DFT results

[rev-vdW-DF2] CuLaPdSn2 [P4/nmm], (100) surface plane, d_slab = 6.7 Å (remark: doubtful: it includes the strain energy of another functional's geometry): surface energy = 1.11 J/m^2
[HSEsol] CNaNpO5 [Pmn2_1]: net magnetic moment μ = 0.25 μB/atom
[RS-DDH] Ba2O6SbSc [Fm-3m], sulfur atom occupying an oxygen lattice site (S_O), 1 out of 24: calculated largest energy gap near the Fermi level = 5.090 eV, calculated electronic gap between occupied and empty levels = 5.090 eV [measured: undoped Ba2O6SbSc (Fm-3m): band gap = 4.2 eV (powder, diffuse reflectance)]
[r2SCAN+D3(BJ)-ATM] Pd4Yb3 [R-3]: mean density of states in a window of roughly ±0.4 eV centred on E_F = 6.844 states/eV per atom
[r2SCAN] Sr4PSbCl2 [P2/m] (remark: doubtful): harmonic average of the effective mass of holes over crystal directions = 0.596 m0
[MACE-MPA-0 (machine-learned potential)] Cu2O5Sr3 [Immm], (010) surface plane, d_slab = 7.8 Å: surface energy = 0.86 J/m^2
[OFR2] Cs2Ga2P2O [C2/m]: E_f = -0.91 eV per atom
[PBEsol] Ru3Si2V [P4/mmm], neutral ruthenium antisite on the vanadium site (Ru_V), 24-atom simulation cell, with respect to the elemental phases: E_f = 0.88 eV